crystal  space group  system  theory  remark  result  observed
intermetallic Ir$_2$CuPt  Fm$\bar{3}$m, cubic  -  DFT-PBEsol  without LO-TO splitting  top optical phonon 197 cm⁻¹  -
ordered SrS$_{0.5}$Te$_{0.5}$  R$\bar{3}$m, rhombohedral  -  DFT (LDA)  -  volume 30.0 Å³ per atom  -
yttrium scandium indium nitride YScIn$_2$N$_4$  R3m, rhombohedral  -  hybrid DFT (HSE06)  -  computed band gap 2.20 eV  -
tetragonal TiWMo₂Si₈  P4/mmm, tetragonal  -  PET-OMat-S (machine-learned potential)  -  energy of formation -0.43 eV per atom  -
silver rhodium sulfide AgRhS$_2$  R3m, rhombohedral  -  SOGGA  -  energy of formation -0.34 eV per atom  -
anti-ThCr2Si2-type Er$_2$BiO$_2$  -  -  DFT-PBEsol  -  lattice constant a 3.784 Å; density 9.618 g/cm³; mean distance to the nearest neighbour 2.467 Å  a = 3.845 Å (powder)
Cu$_2$CdPbS$_2$Se$_2$  Fmm2, orthorhombic  -  SevenNet-l3i5 (machine-learned potential)  without LO-TO splitting  top optical phonon 269 cm⁻¹  -
titanium nickel palladium germanide Ti$_3$NiPd$_2$Ge$_3$  Amm2, orthorhombic  [100] axis strained by +4.5%, remaining dimensions unchanged  MACE-MPA-0 (machine-learned potential)  -  lowest optical phonon at the zone centre (negative if imaginary) 75.09 cm⁻¹  -
ordered Cd$_{0.5}$Mg$_{0.5}$S$_{0.75}$Se$_{0.25}$  R3m, rhombohedral  -  DFT-PBEsol  -  bulk modulus 56 GPa  -
intermetallic ErPt$_5$  P6/mmm, hexagonal  -  WC  -  spin polarisation near the Fermi level -56.97 %; largest spin moment on one atom 2.574 μB  -
VW  Fd-3m  -0.75% biaxial strain in the (111) plane  PET-OMat-S (machine-learned potential)  -  energy relative to the unstrained cell 1.216 meV/atom; mean in-plane stress, positive in tension -1.748 GPa  -
rubidium bromide RbBr$_3$  P$\bar{1}$, triclinic  keeping the KBr$_3$ lattice  hybrid DFT (HSE06)  -  computed smallest direct gap 2.873 eV  -
silver bismuth gallium selenide Ag$_2$BiGaSe$_4$  I$\bar{4}$, tetragonal  -  RS-DDH+SOC  -  computed smallest direct gap 1.479 eV  -
Ti2NiPtGe2  P-4m2  -  DFT-PBEsol  -  volume 16.0 Å³ per atom  -
yttrium silver carbide Y$_2$AgC  R$\bar{3}$m, rhombohedral  -  DFT (r2SCAN)  -  energy of formation -0.37 eV per atom  -
potassium tantalum oxide KTaO$_3$  Pm$\bar{3}$m, cubic  strained +2.4% in shear between [001] and [110]  HSEsol  -  lowest optical phonon at the zone centre (negative if imaginary) 66.97 cm⁻¹  -